* Mg$_4$(BH$_4$)(BO$_3$)$_2$F (P2, no. 3): r²SCAN+rVV10 (remark: without LO-TO splitting) maximum zone-center phonon frequency (no LO-TO splitting) 2465 cm^-1
* MgSiO$_3$ (C2/m, no. 12): DFT-r2SCAN (remark: without LO-TO splitting) maximum zone-center phonon frequency (no LO-TO splitting) 1049 cm^-1; vs experiment: MgSiO3 (R-3): highest zone-centre phonon 802 cm⁻¹ (powder, 293 K, Raman spectroscopy)
* TiO$_2$ (I$\bar{4}$2d, no. 122): DFT-r2SCAN (remark: without LO-TO splitting) maximum zone-center phonon frequency (no LO-TO splitting) 987 cm^-1; vs experiment: TiO2 (rutile, P42/mnm): highest zone-centre phonon 826 cm⁻¹ (B2g, highest Raman-active mode)
* Al$_5$N$_6$ (Imm2, no. 44): DFT-r2SCAN (remark: without LO-TO splitting) maximum zone-center phonon frequency (no LO-TO splitting) 2269 cm^-1